DFT results

Formula & Symmetry & System & Method & Remark & Atomic volume [A^3/atom] & expt. \\
\hline
AgIn2Sn2 & I4/mmm, tetragonal & - & LDA & - & 23 & - \\
zinc metavanadate (ZnV2O6) & C2, monoclinic & (001)-plane biaxial strain: +1.5% & PBEsol & doubtful & 14 & - \\
zinc silicon nitride (ZnSiN2) & P3m1, trigonal & - & PBEsol & - & 10 & - \\
Cs6CdZnCl10 & I-42m & - & PBEsol & - & 34 & - \\
FeNiN & P4/mmm & +1% biaxial strain in the (001) plane & PET-OMat-S (machine-learned potential) & - & 10 & - \\
copper(II) oxide (CuO) & P42/mmc, tetragonal & (001)-plane biaxial strain: -2.4% & PBEsol & - & 10 & unstrained CuO (C2/c): volume = 9.85 Å³/atom (diffraction) \\
rutile WO2 & P42/mnm & - & RPBE & - & 11 & WO2 (P21/c): volume = 11.09 Å³/atom (diffraction) \\
PtAuNi2Si2 & P3m1, trigonal & - & LDA & - & 13 & - \\